Computed values

Within r²SCAN+D3(BJ)-ATM, Cu1 Pt2(0001) surface (space group P6_3/mmc, no. 194) (film thickness 13.2 Å) is found to have a work function φ of 5.71 eV. Within DFT-HSE06, Cs1 H4 K1 Pd1 (space group I-4m2, no. 119) is found to have a theoretical max. energy gap near EF of 3.682 eV and a theoretical energy separation between the highest filled and lowest empty states of 3.682 eV. Within DFT-r2SCAN, F on the O site (next to 2 Ru) in Ca2 O7 Ru2 (space group I4_1/amd, no. 141) (substitution level 1/28) is found to have an energy of substitution of -1.89 eV. Within DFT-r2SCAN, As1 Pd8 Zn2(001) surface (space group Immm, no. 71) (film thickness 6.6 Å) is found to have a mean nearest-neighbour distance of 2.538 angstrom, a vertical distance between the film's topmost and bottommost nuclei of 4.831 angstrom and a minimum atomic pair distance r_min of 2.413 angstrom. Al1 C1 Ta1 Ti1 (space group P-6m2, no. 187) was studied in DFT-r2SCAN, where its lattice parameter a equals 3.055 angstrom and its unit cell dimension c equals 13.86 angstrom. F substituting for O (site 1 of 2) in Ba3MoO6 (space group R-3) (1 in 24) was studied in DFT-r2SCAN, where its energy of substitution equals -0.92 eV. Bi on the Zr site in S1 Zr1 (space group P4/nmm, no. 129) (substitution level 1/16) was studied in r²SCAN+SOC, where its energy of substitution equals 3.73 eV. Within DFT-PBEsol, KV3O8 (space group P21/m) is found to have a theoretical max. energy gap near EF of 2.017 eV and a theoretical energy separation between the highest filled and lowest empty states of 2.017 eV. As measured, it has a band gap of 1.91 eV (powder, diffuse reflectance). The (001) surface of Tl2CdGeSe4 (space group I-42m) (6.7 Å film) was studied in DFT-HSE06, where its theoretical VBM–CBM gap equals 0.60 eV. Experiment gives bulk Tl2CdGeSe4 (tetragonal, I-42m) a band gap of 1.71 eV. Co on the Cu site in C1 Cu1 N1 S1 (space group P6_3mc, no. 186) (substitution level 1/8) was studied in DFT-r2SCAN, where its lattice parameter a equals 3.766 angstrom, its unit cell dimension c equals 10.96 angstrom, its d_avg (doped site to nearest atom) equals 1.889 angstrom and its atomic volume change ΔΩ/Ω0 equals -0.739 %. Sb on the Ge site in Ca1 Ge2 P2 (space group R-3m, no. 166) (substitution level 1/14) was studied in DFT-HSE06, where its density of states N(E) averaged over approximately EF ± 0.4 eV equals 0.154 states/eV per atom. Within PBEsol+DMFT, Br substituting for S (4-fold site) in V3S4 (space group P63/m) (12.5% Br) is found to have a highest long-lived on-site d-electron moment in the paramagnetic (PM) phase of 0.441 μ_B and a maximum instantaneous local moment of a d shell of 1.886 μ_B. The (110) surface of Pt5Ni4Cu (space group P4/mmm) (3.8 Å film) was studied in DFT-r2SCAN, where its net spin moment equals 0.61 Bohr magnetons per atom. Ir6Al2B (space group Fm-3m) was studied in DFT-HSE06, where its density of states N(E) averaged over approximately EF ± 0.2 eV equals 0.344 states/eV per atom. ordered Mg0.5Cd0.5S0.5Se0.5 (space group Pm, no. 6) was studied in DFT (LDA) (remark: doubtful), where its direction-averaged hole mass mh (harmonic mean) equals 0.655 m_0. Within DFT-HSE06, Al3 C2 N1 Ti9 (space group P-3m1, no. 164) is found to have a theoretical VBM–CBM gap of 0.00 eV. Within DFT-HSE06, Al1 Na1 Se2 (space group C2/m, no. 12) is found to have a theoretical VBM–CBM gap of 3.62 eV. Within DFT (LDA), Cu8 In1(100) surface (space group I4/mmm, no. 139) (film thickness 3.9 Å) (remark: doubtful) is found to have a work function φ of 4.35 eV. Within DFT-PBEsol, chalcostibite CuSbS2 is found to have a direction-averaged hole mass mh (harmonic mean) of 2.349 m_0. Ag3 Hg2 In3 Se2 Te6 (space group P1, no. 1) was studied in DFT-r2SCAN, where its crystal density equals 6.295 g/cm3, its mean nearest-neighbour distance equals 2.716 angstrom, its lattice parameter a equals 6.431 angstrom, its unit cell dimension b equals 6.446 angstrom, its unit cell dimension c equals 12.68 angstrom and its Te–neighbour distance averaged over the 4 closest atoms equals 2.811 angstrom. Ca2BiAs (space group P4/mmm) was studied in DFT-PBEsol, where its lowest optical-branch frequency at the BZ center (negative for an imaginary mode) equals 49.96 cm^-1. Al3 Cu4 (space group R3m, no. 160) was studied in PET-OMat-S (machine-learned potential) (remark: without LO-TO splitting), where its maximum zone-center phonon frequency (no LO-TO splitting) equals 357 cm^-1. Co1 Mg4(001) surface (space group C2/c, no. 15) (film thickness 7.8 Å) was studied in rMS-RPBEl (remark: doubtful), where its work function φ equals 3.34 eV. Co3 Fe2(10-11) surface (space group R-3m, no. 166) (film thickness 8.5 Å) was studied in MEAM (force field) (remark: not the ground state), where its specific surface energy equals 2.25 J m⁻².